Computed values

crystal	symmetry	case	method	remark	result	observed
β-GaSe	P63/mmc	-0.75% biaxial strain in the (0001) plane	PET-MAD-S 1.6+D3(BJ) (machine-learned potential)	-	mean atomic volume 24 Å³ per atom	unstrained GaSe (P63/mmc): volume = 24.24 Å³/atom (diffraction)
AgNi₂Sn	#216	-	RPBE	-	electronic DOS in a window of about ±0.2 eV centered on the Fermi energy 0.657 states/eV per atom; average electron speed at the Fermi level 5.452 10⁵ m/s	-
TaWMo2Se8	Pmm2	+2.4% biaxial strain in the (010) plane, other dimensions held	PBE+D3(BJ)	doubtful	electronic DOS in a window of about ±0.4 eV centered on the Fermi energy 0.262 states/eV per atom	-
HfCoNiSi2	I-4m2	-2.4% biaxial strain in the (001) plane	DFT-PBEsol	-	mean atomic volume 13 Å³ per atom	-